Calculated properties

Calculations on Cs2Cd3N2Se [P6/mmm] with MACE-MPA-0 (machine-learned potential) yield a bulk modulus of 28 GPa.
With MACE-MPA-0 (machine-learned potential), we obtain for ordered Zr0.25Hf0.75O2 [C222] a bulk modulus of 162 GPa.
Calculations on β-NiAl with CHGNet 0.3.0 (machine-learned potential) yield a bulk modulus of 159 GPa. Experimentally, NiAl (Pm-3m) has a bulk modulus of 166 GPa.
With PET-OMat-S (machine-learned potential), we obtain for WC-type TaC [P-6m2] a bulk modulus of 274 GPa. Experiment gives TaC (Fm-3m) a bulk modulus of 344 GPa (room-temperature experiment of Brown et al. 1966).
With PET-MAD-S 1.6 (machine-learned potential), we obtain for MgSnBi2 [R3m] a bulk modulus of 29 GPa.
With PBE, we obtain for AgCuAl2 [P2/m] a bulk modulus of 98 GPa.
Calculations on HfZr2TiN4 [Pmm2] with SevenNet-l3i5 (machine-learned potential) yield a bulk modulus of 251 GPa.
Calculations on RuCu2Al6 [Cmmm] with PET-MAD-S 1.6 (machine-learned potential) yield a bulk modulus of 104 GPa.
Calculations on V2TaTiC4 [C2/m] with PET-OMat-S (machine-learned potential) yield a bulk modulus of 278 GPa.
With PBE+D3, we obtain for Pb3Si [P3m1] a bulk modulus of 28 GPa.
Calculations on PtNi3Al4 [Pm] with SevenNet-l3i5 (machine-learned potential) yield a bulk modulus of 164 GPa.
Calculations on RbGaF4 [I-4m2] (on the lattice of CsGaF4) with PET-MAD-S 1.6 (machine-learned potential) yield a bulk modulus of 8 GPa.
With MACE-MPA-0 (machine-learned potential), we obtain for EuZnS2 [R-3m] a bulk modulus of 65 GPa.
Calculations on SnHf2SiO8 [Immm] with MACE-MPA-0 (machine-learned potential) yield a bulk modulus of 197 GPa.
With LDA, we obtain for BaSnO2 [P4mm] a bulk modulus of 73 GPa.
Calculations on Ti6BSnSi [P-6] with PET-OMat-S (machine-learned potential) yield a bulk modulus of 131 GPa.
With PET-OMat-S (machine-learned potential), we obtain for In4GaAlN6 [P3m1] a bulk modulus of 134 GPa.
With PBEsol, we obtain for beta-Si3N4 [P63/m] (started as P63) a bulk modulus of 243 GPa. In the lab, it shows a bulk modulus of 270 GPa (equation of state).
Calculations on ZrPdSi2 [Pmn2_1] with PET-OMat-S (machine-learned potential) yield a bulk modulus of 144 GPa.
Calculations on Li6BiAs [P4/mmm] with LDA yield a bulk modulus of 39 GPa.
Calculations on wurtzite CdSe with r²SCAN+D3(BJ) yield a bulk modulus of 54 GPa. Experiment gives CdSe (P63mc) a bulk modulus of 55 GPa.
Calculations on InGa3TeSe3 [P3m1] with PET-OMAD-S+D3(BJ) (machine-learned potential) yield a bulk modulus of 36 GPa.
With PET-OMAD-S (machine-learned potential), we obtain for Hf2NbTa2C5 [Imm2] a bulk modulus of 269 GPa.
Calculations on rock-salt SnS [Fm-3m] with PET-MAD-S 1.6 (machine-learned potential) yield a bulk modulus of 56 GPa. Experimentally, SnS (alpha) has a bulk modulus of 36.6 GPa.
With PET-OMat-S (machine-learned potential), we obtain for VIr2NiSi4 [P4/mmm] a bulk modulus of 207 GPa.
Calculations on rock-salt NbN with revPBE (remark: doubtful: the cell's symmetry or starting geometry may have kept it from a lower structure) yield a bulk modulus of 298 GPa. Experiment gives NbN (Fm-3m) a bulk modulus of 292 GPa (single crystal, from measured single-crystal elastic constants).
Calculations on Na3AsS4 [P-43m] with PBEsol yield a bulk modulus of 9 GPa.
With PBEsol, we obtain for SrSeO3 [P2_1/m] a bulk modulus of 56 GPa.
With PET-MAD-S 1.6 (machine-learned potential), we obtain for K2TaBiO6 [P4/mmm] a bulk modulus of 144 GPa.
With r2SCAN, we obtain for TiAlN2 [P4/mmm] a bulk modulus of 278 GPa.
With MACE-MPA-0 (machine-learned potential), we obtain for GeZrO3 [Pnma] a bulk modulus of 132 GPa.
Calculations on LiCo2AlO4 [C2/m] with rigid-ion Morse (force field) yield a bulk modulus of 186 GPa.